Calculated properties

formula  symmetry  case  theory  remark  result  expt.
InSc2N3  C2/m  -  r²SCAN  -  density 5.785 g/cm³; mean distance to the nearest neighbour 2.236 Å; lattice constant a 10.67 Å; lattice constant b 3.223 Å; lattice constant c 9.139 Å; β of the conventional cell 115.6 °  -
MgPbSSe  P-4m2  -  r²SCAN  -  electron effective mass 0.48 electron masses  -
GePTe3  R-3  -  rMS-RPBEl  doubtful: it includes the strain energy of another functional's geometry  formation energy 0.13 eV per atom  -
PbSn4Se5  I4/m  -  DFT-LDA  -  volume 26.0 Å³ per atom  -
InGa3P3Bi  R3m  -  r²SCAN  -  volume 24.2 Å³ per atom  -
Li3ClIBr  Cc  -  PET-OMAD-S (machine-learned potential)  -  transverse speed of sound in a polycrystal 1.432 km/s; elastic Debye temperature 164.1 K  -
AlCu2W  P4/mmm  -  GGA-PBEsol  -  density of states within about 0.2 eV of the Fermi level 0.256 states/eV per atom; mean Fermi velocity 6.805 10⁵ m/s; shear modulus (Hill average) 86.65 GPa; Young's modulus (Hill average) 225.5 GPa; elastic constant C11 314.8 GPa; elastic constant C12 125.3 GPa  -
HfS (hafnium monosulfide)  F-43m  -  DFT-LDA  -  volume 21.7 Å³ per atom  -
MgPt2Cd  I4/mmm  -  r²SCAN  -  density 13.41 g/cm³; mean distance to the nearest neighbour 2.804 Å; lattice constant a 4.173 Å; lattice constant c 7.492 Å; mean distance from the Cd site to its 12 nearest neighbours 2.853 Å  -
RuTi2Si2  Immm  +1.6% (001) biaxial strain, out-of-plane dimension fixed  HSE  -  theoretical band gap 0.00 eV  -
ordered Rb0.5Cs0.5ZnP  P-3m1  -  HSE  -  density 4.114 g/cm³; mean distance to the nearest neighbour 2.816 Å; lattice constant a 4.122 Å; lattice constant c 11.28 Å; mean distance from the Cs site to its 12 nearest neighbours 3.765 Å  -
PbTe (lead(II) telluride)  P6_3/mmc  -  PET-OMAD-S (machine-learned potential)  without LO-TO splitting  highest zone-center phonon 105 cm⁻¹  PbTe (Fm-3m): highest zone-centre phonon = 31.7 cm⁻¹ (a transverse optical mode, at 300 K)
ordered Mg0.8Zn0.2S0.6Se0.4  R3m  (0001)-plane biaxial strain: +1%  r²SCAN  -  static dielectric constant 7.1  -
Al2NbC2  R-3m  -  r²SCAN  without LO-TO splitting  highest zone-center phonon 614 cm⁻¹  -
CuCdSr2  R3m  -  MACE-MPA-0 (machine-learned potential)  without LO-TO splitting  highest zone-center phonon 140 cm⁻¹  -
AlGa5As6  P31m  -  HSEsol  -  theoretical band gap 1.38 eV  -
TiSSe  Pnma  -  GGA-PBEsol  without LO-TO splitting  highest zone-center phonon 379 cm⁻¹  -
SnPb2STeSe  C2  -  TM  -  volume 28.8 Å³ per atom  -
Pt  Fm-3m  +2% uniaxial strain along [111]  r²SCAN  -  resistivity times mean free path, ρλ (in the basal plane) 3.492 10⁻¹⁶ Ω m²; resistivity times mean free path, ρλ (along c) 3.987 10⁻¹⁶ Ω m²; energy relative to the unstrained cell 2.866 meV/atom; uniaxial stress, positive in tension 3.344 GPa  -
Au3TaSe4  P-43m  -  SCAN  -  theoretical smallest direct gap 0.916 eV  -
Zn3Au2CuPd6  Cmmm  -  r2SCAN+SOC  -  theoretical band gap 0.00 eV  -
Ta4SiCN2  Pmm2  -  rev-vdW-DF2  -  theoretical band gap 0.00 eV  -
AgNi5  P4/mmm  -  EAM (force field)  without LO-TO splitting  highest zone-center phonon 294 cm⁻¹  -
ordered GaP0.4As0.4Sb0.2  Imm2  -  PET-OMAD-S (machine-learned potential)  -  shear modulus (Hill average) 37.37 GPa; Young's modulus (Hill average) 94.13 GPa; Poisson's ratio (Hill average) 0.259; Vickers hardness (empirical estimate) 5.643 GPa; longitudinal speed of sound in a polycrystal 4.791 km/s; transverse speed of sound in a polycrystal 2.731 km/s  -
Mg2SiO4 (dimagnesium silicate)  P-3m1  (0001)-plane biaxial strain: +1%  PET-OMat-S (machine-learned potential)  -  energy relative to the unstrained cell 1.424 meV/atom; mean in-plane stress, positive in tension 2.070 GPa  -
TiZr4TaN6  P4mm  -  PET-OMat-S (machine-learned potential)  -  formation energy -1.64 eV per atom  -
RbSiH2  C2  -  MACE-MPA-0 (machine-learned potential)  -  bulk modulus 12 GPa  -
Ca2As2O7 (dicalcium diarsenate)  P-1  -  r²SCAN  -  density 3.972 g/cm³; mean distance to the nearest neighbour 1.800 Å; lattice constant a 6.635 Å; lattice constant b 6.972 Å; lattice constant c 6.998 Å; mean distance from the As site to its first shell of neighbours 1.753 Å  -
LaRuGeN  P4/nmm  -  HSE  -  density of states within about 0.2 eV of the Fermi level 0.200 states/eV per atom; shear modulus (Hill average) 56.24 GPa; Young's modulus (Hill average) 149.3 GPa; elastic constant C11 185.9 GPa; elastic constant C12 89.38 GPa; elastic constant C13 133.5 GPa  -
MgSiS3  R-3  -  DD-RSH-CAM  -  theoretical smallest direct gap 3.189 eV  -
ordered MoS0.5Se0.5Te  R3m  (0001)-plane biaxial strain: +1.2%  rVV10  without LO-TO splitting  highest zone-center phonon 378 cm⁻¹  -
ordered GaP0.8As0.2  I-4m2  -  DFT-LDA  -  theoretical smallest direct gap 1.324 eV  GaP0.8As0.2 (alloy, F-43m): smallest direct gap = 2.44 eV (polycrystal, 1e+17 carriers per cm³, 300 K, electroreflectance)